PW91 gives Sc4C3 (R-3m, no. 166) a theoretical energy gap of 0.19 eV.
PBE0 gives In4N3P (P-43m) (remark: doubtful: the run may have ended in a false, metastable or unconverged electronic or spin state) a theoretical energy gap of 0.00 eV.
PBE predicts that ordered Ge0.5Si0.5O2 (Fmmm, no. 69) (P = 12 GPa) has a theoretical energy gap of 4.30 eV.
r2SCAN+rVV10 gives marcasite-type RuAs2 a theoretical energy gap of 0.57 eV. Experimentally, it has a band gap of 0.69 eV (powder, temperature-dependent resistivity).